DFT results

Na2AlH5 in No. 123
functional: SCAN
energy of formation: -0.22 eV per atom

Pd2S3 in No. 148
functional: HSE06
remark: doubtful: it includes the strain energy of another functional's geometry
energy of formation: -0.18 eV per atom

TiCoNiAl in P4222
functional: r2SCAN
remark: doubtful: it includes the strain energy of another functional's geometry
energy relative to the F-43m order: 147.2 meV/atom

CdTeMoO6 in No. 18, on the lattice of CoTeMoO6
functional: evGW@r2SCAN
calculated band gap: 5.06 eV
experimental value: unstrained CdTeMoO6 (tetragonal, P-421m): band gap = 3.59 eV

Be2SbN3 in No. 36
functional: HSE06
volume: 9.6 Å³ per atom

In2AlN2Sb in No. 156
functional: sX-LDA
calculated band gap: 0.00 eV

Be2Zn5S7 in No. 160
functional: HSE06
mean electron mass: 0.27 electron masses

TaMnSe5 in No. 11, +0.75% uniaxial strain along [010]
functional: HSE06
remark: not the ground state
density of states within about 0.4 eV of the Fermi level: 0.174 states/eV per atom
spin polarisation near the Fermi level: 66.83 %
largest spin moment on one atom: 4.078 μB

ordered Cd0.625Hg0.375Se0.75Te0.25 in No. 160
functional: HISS
volume: 30.1 Å³ per atom

NbVMo4 in No. 11, +2.4% biaxial strain in the (001) plane, other dimensions held
functional: r2SCAN
density of states within about 0.4 eV of the Fermi level: 0.594 states/eV per atom
mean in-plane stress, positive in tension: 11.82 GPa

Sc2AlCo3 in R-3m
functional: PBEsol
volume: 13.7 Å³ per atom

Y6WS12 in No. 148, -0.8% biaxial strain in the (0001) plane
functional: HSE06
calculated band gap: 1.27 eV

infinite-layer SrCuO2
functional: r2SCAN
bulk modulus: 124 GPa

CdSnBr6 in No. 148
functional: PBEsol
volume: 29.0 Å³ per atom

Fe6In2N in No. 123
functional: PBEsol
remark: doubtful
density of states within about 0.2 eV of the Fermi level: 0.801 states/eV per atom
spin polarisation near the Fermi level: -51.48 %

MgHg5SeTe5 in No. 156
functional: PBE0
calculated band gap: 0.81 eV

CuIn3As2S2 in No. 115
functional: PBEsol
energy of formation: -0.33 eV per atom

KLiCdO2 in No. 12
functional: LDA
energy of formation: -1.60 eV per atom

InV4NiSe8 in F-43m
functional: r2SCAN
remark: doubtful
net moment: 0.50 μB per atom

Fe6ZnSi in No. 166
functional: PBEsol
energy of formation: -0.15 eV per atom

B4N3As in No. 38
functional: HSE06
remark: doubtful
calculated smallest direct gap: 0.264 eV

ZnHfO3 in R-3
functional: HSE06
calculated band gap: 5.72 eV

In2ZrCl6 in No. 164
functional: SCAN+rVV10
calculated band gap: 2.90 eV

Y2NiAl4Ge2 in No. 139
functional: r2SCAN
lattice constant a: 4.129 Å
lattice constant c: 19.31 Å
density: 4.940 g/cm³
mean distance to the nearest neighbour: 2.620 Å
shortest distance from Al to its first shell of neighbours: 2.437 Å
longest distance from Al to its first shell of neighbours: 3.091 Å
experimental value: a = 4.137 Å (polycrystal, powder XRD)